DFT results

Compound & Symmetry & System & Method & Remark & Result & expt. \\
\hline
sulvanite-type copper vanadium selenide & - & - & r²SCAN & - & shear elastic modulus 24 GPa; Young modulus 59 GPa & - \\
SmVO4 & I41/amd & pair: Sm V & a learned potential & - & lowest two-atom swap energy from a machine-learned potential (MLIP-relaxed cells, no DFT relaxation) 5.97 eV & - \\
La3Ni2Cu3 & Cmcm & - & r²SCAN+rVV10 & - & shear elastic modulus 17 GPa; Young modulus 46 GPa & - \\
lanthanum stannate & C2/m & - & r²SCAN+rVV10 & - & incompressibility 85 GPa & La2Sn2O7 (Fd-3m): bulk modulus = 188.9 GPa (powder, ultrasonic resonance) \\
ScGaO3 & C2/m & - & r²SCAN+rVV10 & - & mass per unit volume 4.62 g cm⁻³; ΔE vs. competing phases 10 meV atom⁻¹; cohesive energy 6.18 eV per atom & - \\
SnB2O3F2 & P31m & (10-12) facet & r²SCAN & - & surface energy per unit area 0.49 J/m2 & - \\
V2WO6 & P42/mnm & - & r²SCAN & - & elongation of the Wulff shape 1.52; flatness of the equilibrium crystal habit 1; fraction of the Wulff shape covered by the predominant {hkl} family 61 %; average surface energy γ_avg of the Wulff particle 1.05 J/m2; energy of formation of a 5 nm nanocrystal -2.446 eV per atom & - \\
HfNbC & Pnma & - & r²SCAN & - & mass per unit volume 10.35 g cm⁻³; ΔE vs. competing phases 93 meV atom⁻¹; cohesive energy 7.44 eV per atom; density of states at the Fermi energy 0.49 per eV per atom & - \\
Ag2SiP2 & I-42d & - & a fit to the RPA's screening (on r²SCAN's bands) & - & range-separation parameter μ 1.30 Å⁻¹ & - \\
BaHfSe3 & P-1 & (011) surface & r²SCAN+rVV10 & - & surface energy per unit area 0.35 J/m2 & - \\
iridium(VI) oxide & R-3c & (11-20) facet & r²SCAN & - & surface energy per unit area 0.95 J/m2 & - \\
CaCr4C4 & I4/m & - & r²SCAN+rVV10 & - & volume per atom 10.7 Å³ per atom & - \\
Nb5Ni4P4 & I4/m & - & r²SCAN & +1.66 eV and +1.04 eV on other faces & C adsorption energy (r2SCAN) 1.64 eV & - \\
Ni6Al2B & Fm-3m & - & r²SCAN+rVV10 & - & heat of formation -0.45 eV per atom & - \\
Ca5Al2Si2N8 & Pbcn & - & HSE06 & - & calculated bandgap energy 4.01 eV & - \\
Ta3Sn & Pm-3n & - & r²SCAN & - & mass per unit volume 14.82 g cm⁻³; ΔE vs. competing phases 0 meV atom⁻¹; cohesive energy 6.87 eV per atom; density of states at the Fermi energy 1.21 per eV per atom & - \\
rubidium cyanamide & C2/m & - & r²SCAN & - & energy gain upon hole self-trapping 0.47 eV; hole polaron hopping barrier 0.17 eV & - \\
Hf5Ge3B & P63/mcm & no spin & r²SCAN & - & mass per unit volume 12.00 g cm⁻³; cohesive energy 6.32 eV per atom; density of states at the Fermi energy 0.527 per eV per atom & - \\
Ti5Ga4 & P63/mcm & (10-10) facet & RPBE & - & adsorption energy of atomic oxygen at the GGA-RPBE level -3.23 eV; RPBE Ead(CO) -2.46 eV; RPBE adsorption energy difference ΔE_O − ΔE_CO -0.77 eV & - \\
Ruddlesden-Popper Sr3Fe2O6 & - & - & r²SCAN & - & maximum local moment m_max 3.57 Bohr magnetons; μ_0M_s 0.00 T; energy by which FM order is favored over the best competing order -265 meV per magnetic atom & - \\
Ca2MgAl & Fm-3m & - & r²SCAN+rVV10 & - & mass per unit volume 1.98 g cm⁻³; ΔE vs. competing phases 32 meV atom⁻¹; cohesive energy 2.67 eV per atom; density of states at the Fermi energy 0.48 per eV per atom & - \\
Ca3Al3N5 & P-1 & (-111) surface & r²SCAN+rVV10 & - & surface energy per unit area 1.60 J/m2 & - \\
BaPdIn & Pbcm & - & r²SCAN & - & shear elastic modulus 13 GPa; Young modulus 34 GPa & - \\
CoIr3 & I4/mmm & (112) facet & r²SCAN & - & vacuum work function 5.26 eV & - \\